{"compound": "SmPtAs", "space_group": "P63/mmc", "method": "r²SCAN", "lightness (L*)": 72, "CIELAB red-green coordinate a*": 0.00, "b*": 5, "colour coordinate C* (CIELAB)": 5}
{"compound": "MoInOF2", "space_group": "P4/mmm", "method": "r2SCAN+U", "volume [Å^3/atom]": 14.9}
{"compound": "TbLa2Tl3S6", "space_group": "C2/m", "method": "r2SCAN+rVV10", "mean atoms-in-molecules (AIM) charge on Tl [e]": 0.60, "mean atoms-in-molecules (AIM) charge on La [e]": 1.91, "mean atoms-in-molecules (AIM) charge on Tb [e]": 1.94, "mean atoms-in-molecules (AIM) charge on S [e]": -1.26}
{"compound": "SnCuPdTi", "space_group": "F-43m", "method": "r²SCAN", "shortest Pd–Sn bond length [angstrom]": 2.74, "shortest Ti–Cu bond length [angstrom]": 2.74, "shortest Ti–Pd bond length [angstrom]": 2.74}
{"compound": "Mg6Rh5", "space_group": "Immm", "method": "r²SCAN", "interband part of Im ε(ω) at a photon energy of 0.5 eV": 67, "interband part of Im ε(ω) at a photon energy of 0.75 eV": 42, "interband part of Im ε(ω) at a photon energy of 1 eV": 29, "interband part of Im ε(ω) at a photon energy of 1.25 eV": 24, "interband part of Im ε(ω) at a photon energy of 1.5 eV": 18, "interband part of Im ε(ω) at a photon energy of 2 eV": 15}
{"compound": "ScKRb2H6", "space_group": "Fm-3m", "method": "r2SCAN + spin-orbit coupling", "spin splitting ΔE_VB [meV]": 0.00, "k-linear spin-splitting coefficient of the valence band [eV Å]": 0.00, "spin splitting Δ_CB [meV]": 0.00, "spin-splitting coefficient α for conduction electrons [eV Å]": 0.00}
{"compound": "Al13Fe3", "space_group": "R3c", "method": "r²SCAN", "lightness (L*)": 78, "CIELAB red-green coordinate a*": 2, "b*": 0.00, "colour coordinate C* (CIELAB)": 2}
{"compound": "Li4Cd", "space_group": "C2/m", "method": "r²SCAN", "mean atoms-in-molecules (AIM) charge on Li [e]": 0.84, "mean atoms-in-molecules (AIM) charge on Cd [e]": -3.35}
{"compound": "PdCo5Sc6", "space_group": "Cmmm", "method": "r²SCAN", "magnetization M [μ_B/atom]": 0.15}
{"compound": "K2Dy(CO3)(PO4)", "space_group": "P21/m", "method": "r2SCAN shifted to the HSE06 gap", "long-wavelength refractive index": 1.54, "clamped-ion dielectric permittivity ε(∞)": 2.37, "n at 589 nm": 1.55, "long-wavelength Δn": 0.069, "birefringence value (Δn) at λ = 589 nm": 0.072, "V-number": 66}
{"compound": "lutetium oxysulphide", "space_group": "P-3m1", "measured": "optical gap 4.48 eV (at an unstated temperature, by diffuse reflectance, on a powder)", "method": "HSE06", "calculated band gap [eV]": 4.18}
{"compound": "Ga2Pd3Ca", "space_group": "P6/mmm", "method": "r²SCAN", "dip position in the reflection spectrum [nm]": 720, "reflectance at the local minimum of the reflection spectrum [%]": 66}